| crystal | symmetry | case | theory | remark | result | experiment |
|---|---|---|---|---|---|---|
| orthorhombic LaGaO3 | Pnma | (100) surface, ending in O over LaGaO, from the bulk band edges | DFT-r2SCAN | - | electron affinity 2.2 eV | - |
| YOF | P21/c | interstitial F, in the growth that favours it most | r2SCAN with HSE06 band edges | further charges may be stable | formation energy with Fermi level at valence band top (charge 0) 2.00 eV; formation energy with Fermi level at valence band top (charge -1) 3.35 eV | - |
| (001)-oriented alpha-CaZn₂P₂O₈ surface | - | O termination above Zn | DFT-r2SCAN | - | surface energy 0.5 J/m² | - |
| (0001)-oriented SrMnC₂O₆ surface | No. 148 | half a layer of Mn termination above CO₃, from the bulk band edges | DFT-HSE06 | - | electron affinity -0.1 eV | - |
| wurtzite AlN | No. 186 | Zr substitutional on Al neighboring an Y substitutional on Al | DFT-HSE06 | - | net spin moment (charge +1) 0 μB; net spin moment (charge 0) 1 μB; net spin moment (charge -1) 2 μB | - |
| (100)-oriented Al₂₀Cr₂La surface | No. 227 | 4 Al termination above Al | DFT-r2SCAN | - | work function 4.3 eV | - |
| WYN₃ | No. 11 | N interstitial, host decomposition products as atomic reservoirs | r2SCAN with HSE06 band edges | further charges may be stable | formation energy with Fermi level in mid gap 3.50 eV | - |
| strontianite (SrCO3) | Pnma | Na on Sr's site, in the growth that favours it most | r2SCAN with HSE06 band edges | further charges may be stable | formation energy with Fermi level in mid gap -0.56 eV | - |
| (0001)-oriented VLaGe₃ surface | No. 194 | LaGe₃ termination above V | DFT-r2SCAN | - | work function 3.6 eV | - |
| Mg₂BaP₂ | No. 164 | K substitutional on Ba | DD-RSH-CAM | - | transition level above valence band (0/-1) 0.05 eV; transition level below conduction band (0/-1) 1.94 eV | - |
| monoclinic ZrO₂ | No. 14 | vacancy on the O sublattice neighboring a Sr substitutional on Zr | DFT-HSE06 | - | binding energy (positive if they attract) (Fermi level at mid-gap) 1.70 eV; binding energy (positive if they attract) (Fermi level at the conduction band's bottom) 0.03 eV | - |
| Pt₀.₇₅Ge₀.₂₅O₂ | No. 136 | random solid solution | DFT-HSE06 | The cell didn't keep the structure that is given, since the atoms of one kind of site moved 0.22 Å together, so its values are those of a distorted form | calculated band gap 2.5 eV | - |
| A15 SnTa₃ | - | neutral vacancy on the Sn sublattice, Sn-rich limit | DFT-r2SCAN | ends as Ta on Sn's site beside a vacancy of Ta | unrelaxed formation energy 4.74 eV; change of net moment 0.0 μB | - |
| Ca5Si2O8(CO3) | P21/c | (100) surface, ending in half a plane of Ca over O, O, O, Ca, SiO, SiO, Ca, O, O, O, 2 Ca and O, from the bulk band edges | DFT-HSE06 | - | electron affinity -1.1 eV | - |
| Be₂TeSe | No. 122 | vacancy on the Te sublattice | r2SCAN with HSE06 band edges | - | transition level above valence band (+2/+1) 1.47 eV; transition level below conduction band (+2/+1) 1.49 eV; transition level above valence band (+1/0) 1.69 eV; transition level below conduction band (+1/0) 1.27 eV; transition level above valence band (0/-2) 2.43 eV; transition level below conduction band (0/-2) 0.52 eV | - |
| dolomite-type SrSnB₂O₆ | - | - | DFT-r2SCAN | - | formation energy -2.6 eV per atom | - |
| Pb3ZrTi2O9 | Pmm2 | Pb vacancy, site 2g at 0 0.33 0.0 | r2SCAN with HSE06 band edges | further charges may be stable | unpaired electrons (charge -1) 1; unpaired electrons (charge -2) 0.00 | - |
| ZrHfO₄ | No. 7 | Si substitutional on Hf neighboring a La substitutional on Zr, ordered alloy | DFT-HSE06 | the host may rearrange around La_Zr–Si_Hf(+1) | net spin moment (charge +1) 2 μB | - |
| Ti3VN4 | Pm-3m | dilute O solute on N's site | DFT-r2SCAN | with a chemical potential of -2.14 eV for the replaced atom | heat of solution from its element -3.95 eV | - |
| Bi2Ti4O11 | C2/c | Cl on O's site, site 8f at 0.18 0.26 0.72, in the growth that favours it most | r2SCAN with HSE06 band edges | - | formation energy with Fermi level in mid gap 1.04 eV | - |
| WO2Cl2 | Pmc21 | Cl vacancy | r2SCAN+rVV10 with HSE06 band edges | further charges may be stable | transition level above valence band (+1/0) 2.27 eV; transition level below conduction band (+1/0) 0.93 eV | - |
| Sn₂CaO₅ | No. 2 | neutral vacancy on the O sublattice, Wyckoff 2i, x = 0.3, y = 0.37, z = 0.65, oxygen-rich growth | DFT-r2SCAN | - | formation energy 3.6 eV | - |
| (110)-oriented zinc-blende ZnS surface | - | ZnS termination above ZnS, from the bulk band edges | DFT-HSE06 | - | ionization energy 6.8 eV | ionisation energy = 7.5 eV ((110) face, photoemission) |
| DyPtSb | F-43m | (311) surface, ending in half a plane of Pt over Dy | DFT-r2SCAN | - | work function 3.0 eV | - |